{"formula": "cubic LaAlO3", "sg": "Pm-3m, cubic", "case": "+1.12% shear deformation between [001] and [110]", "xc": "GW (G0W0 from PBEsol)", "calculated band gap [eV]": 4.79, "experimental value": "unstrained LaAlO3 (R-3c): band gap = 5.6 eV (single crystal, optical measurement)"}